* Bi₂TiAlO₆ (Amm2, no. 38), ε_[010] = +1%, uniaxial: DFT-PBEsol volume 11.9 Å³/atom
* Mg5Cd2O7 (I4/mmm): revPBE+D3(BJ) volume 10.8 Å³/atom
* LiSbS₂ (P4/mmm, no. 123): MACE-MPA-0 (machine-learned potential) volume 20.0 Å³/atom
* Hf₂Ti₇ (Amm2, no. 38), ε_[100] = +1%, uniaxial: DFT-PBE volume 18.6 Å³/atom
* Li₃Fe₃PdO₈ (R3̄m, no. 166): MACE-MPA-0 (machine-learned potential) volume 10.5 Å³/atom
* Pb₃C₂Ge (P6₃mc, no. 186): PET-OMat-S (machine-learned potential) volume 23.5 Å³/atom
* SrTi₂SnS₆ (P4/mmm, no. 123), under 6 GPa: vdW-DF volume 21.0 Å³/atom
* HfSi2N4 (Cc), at 2 GPa: DFT-PBEsol volume 10.5 Å³/atom
* Sb₂S₂Te (I4/mmm, no. 139), under 2 GPa: PET-OMat-S (machine-learned potential) volume 24.9 Å³/atom
* Gd2AuBi4 (P-4m2): SevenNet-0 (machine-learned potential) volume 29.3 Å³/atom
* K2NiF4-type Ba₂SnO₄, (001)-plane biaxial strain: -2.4%: DFT-PBE volume 16.5 Å³/atom [experiment: unstrained Ba2SnO4 (I4/mmm): volume 16.17 Å³/atom (diffraction)]
* cubic double perovskite Ba₂MgWO₆, ε_[001] = -4.5%, uniaxial: MACE-MPA-0 (machine-learned potential) volume 13.7 Å³/atom [experiment: unstrained Ba2MgWO6 (Fm-3m): volume 13.32 Å³/atom (diffraction)]
* Ge3Si5 (Amm2), -2.4% uniaxial strain along [010]: DFT (LDA) volume 20.3 Å³/atom
* Ni₂PCl (P4̄m2, no. 115), (001)-plane biaxial strain: +2%: MACE-MPA-0 (machine-learned potential) volume 17.1 Å³/atom
* Zr4Cu4HgGe (Cmmm), +1% biaxial strain in the (010) plane: SevenNet-0 (machine-learned potential) volume 17.5 Å³/atom
* Sb₂GaP₂As (Cm, no. 8): PBE+D3(BJ) volume 26.7 Å³/atom
* Mg4ZnO5 (R-3m), -1.5% uniaxial strain along [0001]: SevenNet-0 (machine-learned potential) volume 9.7 Å³/atom
* Ga₂NP (P3m1, no. 156): DFT (LDA) volume 15.2 Å³/atom
* MgMn4O8 (R-3m): DFT-PBEsol volume 10.3 Å³/atom
* AlYO₃ (P3m1, no. 156), under 2 GPa: PET-OMAD-S+D3(BJ) (machine-learned potential) volume 11.2 Å³/atom [experiment: AlYO3 (P63/mmc) at ambient pressure: volume 12.34 Å³/atom (diffraction)]
* In₆P₅As (C222, no. 21): DFT (r2SCAN) volume 26.2 Å³/atom
* Cd₂PtZn (P4/mmm, no. 123), (001)-plane biaxial strain: -2.4%: MACE-MPA-0 (machine-learned potential) volume 17.9 Å³/atom
* LaO (Fm3̄m, no. 225): DFT-PBEsol volume 16.5 Å³/atom
* ordered Sn₀.₁₂₅Ge₀.₁₂₅Si₀.₇₅ (P4̄2m, no. 111): DFT (r2SCAN) volume 22.0 Å³/atom